crystal; symmetry; system; expt.; theory; remark; result
CsRuHgAs; Pmmn; -; -; r²SCAN; -; "theoretical density 7.05 g/cm3; energy of cohesion 2.98 eV/atom; Fermi-level density of states 0.604 per eV per atom"
LiTbMo2O8; C2; -; -; r2SCAN, of the electrons alone, at long wavelengths; -; "optical refractive index 2.012; n_max − n_min 0.016"
Ba3Ga3NbSi2O14; P321; -; -; r2SCAN with independent particles and HSE06's gap, where absorption reaches 1 per μm; by direct transitions alone, 0.10 eV above the indirect gap; photon energy at α = 1 × 10⁴ cm⁻¹ 5.31 eV
pyrochlore Ho2Zr2O7; -; -; -; r²SCAN; -; "theoretical density 7.28 g/cm3; energy above the convex hull of competing phases 68 meV/atom"
WN2H; R3m; -; -; r²SCAN; -; magnetization M 0.00 Bohr magnetons per atom
TbFe2C2; I4/mmm; -; -; derived from VASP (r2SCAN) and from harmonic phonons (PBEsol); -; harmonic volumetric lattice heat capacity C_V/V at 298 K (PBEsol) 2.83 MJ/(m³·K)
Ca3Rh8B6; Fmmm; -; -; r²SCAN; -; incompressibility 182 GPa
RbCa2Ta3O10; P4/mmm; -; -; a calculation of effective masses (r2SCAN on HSE06's structure, without spin-orbit coupling); -; "splitting between the top two valence bands at the VBM 0.00 eV; smallest splitting between the lowest and next conduction bands near the conduction band minimum 0.19 eV; minimum energy spacing between the highest and second-highest valence bands near the band edge 0.00 eV"
SrNi2; P4/nmm; -; -; PBE; -; E_f 0.10 eV/atom
Zr3Re3Si2P; P-62m; -; -; r²SCAN; -; "theoretical density 10.74 g/cm3; energy above the convex hull of competing phases 33 meV/atom; energy of cohesion 6.69 eV/atom; Fermi-level density of states 0.15 per eV per atom"
PbNbS2; P-6m2; -; -; r²SCAN; -; calculated bandgap energy 0.00 eV
CaBe2Si2; I4/mmm; -; -; r2SCAN+rVV10; -; "energy above the convex hull of competing phases 23 meV/atom; Fermi-level density of states 0.19 per eV per atom"
Cs2ZrF6; P-3m1; -; -; r²SCAN; -; E_f -3.69 eV/atom
Pb2SiN4; Fd-3m; -; -; r²SCAN; -; magnetization M 0.00 Bohr magnetons per atom
Mo3NiB3; Cmcm; -; -; LDA; -; magnetization M 0.00 Bohr magnetons per atom
γ′-Ni3Al; -; -; -; r2SCAN, from the Fermi surface; -; average plasma frequency 4.49 eV
Y2ZnN2S; R-3m; -; -; r²SCAN; -; "mean sound velocity (Debye average) 3.29 km s⁻¹; fastest elastic wave speed in any crystal direction 7.05 km s⁻¹; minimum sound velocity over all directions 2.12 km s⁻¹; characteristic acoustic impedance of the polycrystalline material 27.6 MRayl; minimum lattice thermal conductivity at 300 K (Cahill model) 0.85 W/m-K"
P2TeO7; P2_1; -; -; r2SCAN+rVV10; -; volume per atom 13.4 Å3/atom
SrTa2Cl12; I-42d; non-spin-polarized; -; r2SCAN+rVV10; -; incompressibility 8 GPa
LiMgGa; Pnma; -; -; r²SCAN; -; "width of the spectral range with hyperbolic behavior 0.00 eV; metric chroma (C*) 4; CIELAB L* 86; color coordinate a* -2; CIE 1976 colour parameter b* -3; lowest plasma energy E_p over electric-field directions 3.05 eV"
LiCaBr3; Imm2; -; -; r²SCAN; -; "theoretical density 3.30 g/cm3; energy above the convex hull of competing phases 28 meV/atom; energy of cohesion 3.59 eV/atom"
InAsF6; R-3; -; -; r2SCAN+rVV10; -; magnetization M 0.00 Bohr magnetons per atom
Nb2MoSn; P4_2/mmc; -; -; r²SCAN; -; E_f -0.19 eV/atom
NaGa2; P6/mmm; -; -; r²SCAN; -; E_f -0.16 eV/atom
Li2PtH3; Immm; -; -; r²SCAN; -; "theoretical density 6.40 g/cm3; energy above the convex hull of competing phases 21 meV/atom; Fermi-level density of states 0.08 per eV per atom"
Sc2SnSe4; Pnma; -; -; r2SCAN+rVV10; -; "theoretical density 5.14 g/cm3; energy above the convex hull of competing phases 33 meV/atom; energy of cohesion 4.76 eV/atom"
LiGe2P2; R-3m; -; -; r2SCAN+rVV10; -; E_f -0.22 eV/atom
LiCuIn2S4; I-4; -; -; r²SCAN; -; magnetization M 0.00 Bohr magnetons per atom
RbAc2CuSeS3; Cmcm; -; -; r²SCAN; -; E_f -1.90 eV/atom
Li2GeSeS2; Cmc2_1; -; -; r2SCAN+rVV10 with independent particles and HSE06's gap, where absorption reaches 1 per μm; by direct transitions alone, 0.47 eV above the indirect gap; photon energy at α = 1 × 10⁴ cm⁻¹ 3.69 eV
MgCuAs; Pnma; -; MgCuAs (P4/nmm): volume 16.31 Å³/atom (diffraction); r²SCAN; -; volume per atom 16.2 Å3/atom
RbNaSn2P2; P-3m1; -; -; HSE06; -; calculated direct band gap 0.98 eV